Q: What does MACE-MPA-0 (machine-learned potential) give for Ni2Al (space group Cmc21)?
A: The volume is 12 Å3/atom.

Q: What does rVV10 give for AsOF (space group Pna21) (remark: doubtful: it relaxed to a cell whose proportions differ from the given one's by over 8%)?
A: The volume is 17 Å3/atom.

Task: estimate the LDA result for In3AlN3P (space group P3m1).
Answer: volume 16 Å3/atom

Task: estimate the r2SCANh result for MgCd4Te5 (space group I-4m2) (-1% biaxial strain in the (001) plane).
Answer: volume 35 Å3/atom

Task: estimate the SevenNet-0 (machine-learned potential) result for monoclinic LuTaS4 (space group C2/c).
Answer: volume 21 Å3/atom

Task: estimate the r2SCAN result for tetragonal VMoN (space group P4/nmm).
Answer: volume 11 Å3/atom

When NaBr (Fm-3m) is measured, the volume is 26.65 Å³/atom (305 K, diffraction).
Task: estimate the r2SCAN result for rock-salt NaBr (space group Fm-3m).
Answer: volume 26 Å3/atom

Task: estimate the HSE06 result for cubic TiAuCuZn (space group F-43m).
Answer: volume 15 Å3/atom

When LaCuS2 (P21/c) is measured, the volume is 20.86 Å³/atom (diffraction).
Task: estimate the BEEF-vdW result for trigonal LaCuS2 (space group P3m1).
Answer: volume 23 Å3/atom

Task: estimate the MACE-MPA-0+D3(BJ) (machine-learned potential) result for monoclinic In3GaAlAs2Sb3 (space group Cm).
Answer: volume 30 Å3/atom

Experimentally, V2C (Pbcn) has a volume of 10.99 Å³/atom (diffraction).
Q: What does r2SCAN give for V2C (space group P-31m)?
A: The volume is 11 Å3/atom.

Task: estimate the SOGGA11 result for RuPt5 (space group Cmmm).
Answer: volume 15 Å3/atom